DFT results

rev-vdW-DF2 predicts that Sc3GaSi [Pm-3m] has a bulk modulus K of 60 GPa.

r2SCAN gives a sheet of InGe2SbS5 an avg. NN distance r_NN of 2.645 Å, a z_max − z_min of the atomic positions of 12.44 Å, a length of lattice vector a of 3.842 Å and a mean In-site bond distance (CN = 6) of 2.687 Å.

PBEsol gives Sr3FeN3 [P63/m] a magnetic moment per atom of 0.00 μB per atom.

Experimentally, GaAs (F-43m) has a shear modulus of 46.6 GPa and a Young's modulus of 118 GPa. MACE-MPA-0 (machine-learned potential) predicts that zinc-blende GaAs [F-43m] has a Hill-averaged shear modulus G_H of 33.22 GPa, a VRH-averaged elastic modulus E of 85.07 GPa and an energy relative to wurtzite of 0.04 meV per atom.